First-principles data

Experiment gives ScAl3 (Pm-3m) a bulk modulus of 91.5 GPa (L12 ordered cubic, 298 K).
Task: estimate the GGA-PBE result for L12 scandium trialuminide.
Answer: bulk modulus B 87 GPa

Experimentally, unstrained CoAl (Pm-3m) has a resistivity of 16.6 μΩ cm.
Q: What does GGA-PBEsol give for B2 CoAl (space group Pm-3m) (-0.8% biaxial strain in the (001) plane)?
A: The ρ(300 K) is 3.8 μΩ·cm.

Q: What does GGA-PBEsol give for BeZnSeTe (space group R3m)?
A: The elastic tensor component C33 is 127.5 GPa, the elastic tensor component C44 is 29.99 GPa, the Poisson's ratio from the Hill-averaged bulk and shear moduli is 0.270, the longitudinal acoustic velocity (polycrystalline average) is 4.556 km s⁻¹, the transverse elastic wave velocity in the polycrystal is 2.557 km s⁻¹ and the Debye temperature from elastic constants is 301.7 K.

Experiment gives LiI (Fm-3m) a volume of 27.00 Å³/atom (diffraction).
Q: What does r²SCAN give for rock-salt lithium iodide?
A: The atomic volume is 27.4 Å³ per atom.

Task: estimate the GGA-PBEsol result for WGeV (space group I4mm).
Answer: atomic volume 14.2 Å³ per atom

Experiment gives ZnSe (P63mc) a band gap of 2.8 eV (wurtzite, 0 K, direct).
Task: estimate the GGA-PBE result for wurtzite zinc(II) selenide (space group P6_3mc).
Answer: calculated E_g 1.20 eV

Q: What does GGA-PBEsol give for BeTe (space group F-43m) (-0.5% uniaxial strain along [111])?
A: The reciprocal of the direction-averaged inverse hole effective mass is 0.277 mₑ, the VRH shear modulus G is 41.51 GPa, the VRH Young's modulus is 101.8 GPa, the strain energy E_s is 0.250 meV atom⁻¹ and the tension-positive uniaxial stress is -0.593 GPa.

Task: estimate the r²SCAN result for NaTaN2 (space group R-3m) (under biaxial strain of -2.4% in the (11-20) plane).
Answer: atomic volume 11.4 Å³ per atom

Q: What does r²SCAN give for LuNi2Ge2 (space group I4/mmm)?
A: The formation energy is -0.67 eV/atom.

Experiment gives MoVC (hexagonal) a band gap of 0 eV (a metal, no gap).
Q: What does GGA-PBEsol give for MoVC (space group P3m1)?
A: The calculated E_g is 0.00 eV.

Task: estimate the GGA-PBEsol result for fluorite-type SrCl2 (space group Fm-3m) (remark: without LO-TO splitting).
Answer: highest-frequency Γ mode without LO–TO splitting 180 cm-1

In the lab, Si (Fd-3m) shows a smallest direct gap of 3.5 eV (single crystal, approximate).
Task: estimate the revPBE result for hexagonal diamond elemental silicon.
Answer: calculated min. direct gap 0.989 eV